Simulation summary

At the GGA-PBE level, AgFeO2 (Cmcm) shows a maximum site-projected spin moment of 3.579 μB.

At the GGA-PBE level, PbGe₇ (Pmm2, #25) (remark: without LO-TO splitting) shows an ω_max(Γ) of 261 cm⁻¹.

At the rev-vdW-DF2 level, Ge₂SSe (Pmn2₁, #31) shows an electron band mass of 0.26 m0.

According to GGA-PBE, Zn3InAlO6 (R3m) (remark: doubtful: it includes the strain energy of another functional's geometry) has a formation energy from the elements of -1.96 eV/atom.

According to r²SCAN, Sr₂TiGeO₆ (Fm3̄m, #225) has a cell volume per atom of 11.5 Å3/atom.

According to r²SCAN, Li2TiTeO6 (R3) has a formation energy from the elements of -2.25 eV/atom.

According to PBE+D3(BJ), Bi-2212 (Bi₂Sr₂CaCu₂O₈) (I4/mmm, #139) (4.5 GPa) has a cell volume per atom of 13.7 Å3/atom.

At the PBE+D3(BJ) level, antimony tritelluride (R3̄m, #166) shows a formation energy from the elements of -0.13 eV/atom. When Sb2Te3 (R-3m) is measured, the formation enthalpy is -56.5 kJ/mol (rhombohedral, 298 K).

According to PET-OMAD-S (machine-learned potential), cubic K3Sb (Fm-3m) (at 2 GPa) has a cell volume per atom of 32.8 Å3/atom. Experiment gives K3Sb (Fm-3m) at ambient pressure a volume of 38.29 Å³/atom (diffraction).

At the GFN1-xTB (tight binding) level, titania-II (Pbcn, #60) (ε_biax = +1.5% in the (100) plane, all other strains zero) shows a calculated lowest direct band-gap energy E_dir of 2.029 eV. As measured, unstrained TiO2 (anatase, I41/amd) has a smallest direct gap of 3.98 eV (experiment quoted from earlier work).

At the rev-vdW-DF2 level, ZrTi₃O₈ (P4̄m2, #115) (remark: doubtful) shows a harmonic mean of the directional hole effective masses of 2.260 m0.

At the LAK level, a freestanding sheet of indium(II) telluride (in the InSe lattice) shows a CBM depth below vacuum of 3.52 eV.

At the MACE-MPA-0 (machine-learned potential) level, InCu₃O₂ (Pmma, #51) (8 GPa) (remark: doubtful: it relaxed to a cell whose proportions differ from the given one's by over 8%) shows a cell volume per atom of 13.5 Å3/atom.

According to r²SCAN, RuCoPtAg (Pmmm, #47) (remark: doubtful: it includes the strain energy of another functional's geometry) has a formation energy from the elements of 0.32 eV/atom.

At the HSE level, a sheet of HfSnS2Se2 (-2% uniaxial strain in its plane, at right angles to a shortest lattice vector) shows a calculated lowest direct band-gap energy E_dir of 1.204 eV.

According to r²SCAN, GaAl₂BP₄ (P3m1, #156) has a calculated lowest direct band-gap energy E_dir of 1.027 eV.